ε-InSe by r²SCAN-L => calculated widest gap near the Fermi level 0.728 eV, calculated gap between filled and empty levels 0.728 eV; vs experiment: band gap 1.31 eV (4 K, near-band-edge photoluminescence peak)
LiCaGaN2 in P21/c, monoclinic, Co_Li center, 12.5% Co doping by HSE => calculated widest gap near the Fermi level 2.007 eV, calculated gap between filled and empty levels 2.007 eV, net spin moment of the cell 2 μB, largest spin moment on one atom 1.821 μB
In3GaAl4N8 in P3m1, trigonal by HSE => calculated widest gap near the Fermi level 1.369 eV, calculated gap between filled and empty levels 1.369 eV
SrTe2 in Pnma by TASK => calculated widest gap near the Fermi level 0.988 eV, calculated gap between filled and empty levels 0.988 eV
SiSn in Cm, Bi substituting for Sn (site 5 of 5), 1 in 15 by r²SCAN => calculated widest gap near the Fermi level 0.243 eV, calculated gap between filled and empty levels 0.000 eV
InVO4-V, Se_V center, substituted fraction x = 1/4 by SG4 => calculated widest gap near the Fermi level 1.411 eV, calculated gap between filled and empty levels 0.000 eV
Mg3CdZn4S8 in P3m1, trigonal, Li_Mg center (site 1 of 3), substituted fraction x = 1/9 by HSE => calculated widest gap near the Fermi level 3.058 eV, calculated gap between filled and empty levels 0.000 eV
FrNa2Cu3P2 in R-3m, rhombohedral, Cs_Fr center, substituted fraction x = 1/4 by GGA-PBEsol => calculated widest gap near the Fermi level 0.293 eV, calculated gap between filled and empty levels 0.293 eV
phenacite-type Ge3N4, Fe_Ge center, substituted fraction x = 1/18 by CAM-B3LYP (remark: doubtful) => calculated widest gap near the Fermi level 3.983 eV
Al6P2AsSb3 in P3m1, neutral P-on-As antisite, 48-atom cell by HSE => calculated widest gap near the Fermi level 0.867 eV, calculated gap between filled and empty levels 0.867 eV
Ga4Al2P5As in P3m1, trigonal by r²SCAN => calculated widest gap near the Fermi level 1.603 eV, calculated gap between filled and empty levels 1.603 eV
GeBi2Te4 in R-3m by LDA (VWN) => calculated widest gap near the Fermi level 0.617 eV, calculated gap between filled and empty levels 0.617 eV; vs experiment: band gap 0.2 eV
Ga2SiTe in I-42d, tetragonal, P_Si center, substituted fraction x = 1/8 by HSE => calculated widest gap near the Fermi level 1.251 eV, calculated gap between filled and empty levels 0.000 eV
CsSnGaF6 in P1, triclinic, H_i^{0} center, calculated in a cell of 27 atoms by HSE => calculated widest gap near the Fermi level 2.120 eV, calculated gap between filled and empty levels 1.923 eV, net spin moment of the cell 1 μB, largest spin moment on one atom 0.224 μB
Cd3ZnSe2Te2 in Pm, In substituting for Cd (site 2 of 3), 1 in 12 by HSE => calculated widest gap near the Fermi level 0.954 eV, calculated gap between filled and empty levels 0.000 eV
rock-salt YN, Cr_Y center, substituted fraction x = 1/16 by r²SCAN => calculated widest gap near the Fermi level 0.579 eV, calculated gap between filled and empty levels 0.579 eV; vs experiment: undoped YN (Fm-3m): band gap 1.5 eV
HfSn2GeO8 in Cm, monoclinic by HSE => calculated widest gap near the Fermi level 4.236 eV, calculated gap between filled and empty levels 4.236 eV
Gd3YO6 in R-3, rhombohedral, Lu_Y center (site 2 of 2), substituted fraction x = 1/4 by DD-r²SCANH => calculated widest gap near the Fermi level 6.299 eV, calculated gap between filled and empty levels 6.299 eV, net spin moment of the cell 84 μB, largest spin moment on one atom 6.944 μB
Hf2PtS4Se2 in P3m1, neutral Pt-on-Hf antisite (next to 6 S), 36-atom cell by MN15 => calculated widest gap near the Fermi level 2.350 eV, calculated gap between filled and empty levels 2.350 eV
Ge2SeTe in R3m, rhombohedral by HSE => calculated widest gap near the Fermi level 0.781 eV, calculated gap between filled and empty levels 0.781 eV
Ga5AlP4As2 in Pm, Pb substituting for Ga (site 3 of 5), 5% Pb by optB86b-vdW => calculated widest gap near the Fermi level 0.861 eV, calculated gap between filled and empty levels 0.000 eV
HgZn7SeTe7 in Pm, monoclinic by DD-r²SCANH+SOC => calculated widest gap near the Fermi level 1.438 eV, calculated gap between filled and empty levels 1.438 eV
Bi2TiO5 in Cmc21, orthorhombic, P_O center (1-fold site), substituted fraction x = 1/20 by r²SCAN (remark: doubtful) => calculated widest gap near the Fermi level 1.411 eV
alpha-PbO2 in Pbcn, orthorhombic, Mg_Pb center, 12.5% Mg doping by B3PW91 (remark: doubtful: the moment doesn't fit the electron count, so bands are partly filled on this k-mesh) => calculated widest gap near the Fermi level 0.237 eV, calculated gap between filled and empty levels 0.000 eV, net spin moment of the cell 2.25 μB, largest spin moment on one atom 0.451 μB; vs experiment: undoped PbO2 (β, P42/mnm): optical gap 1.7 eV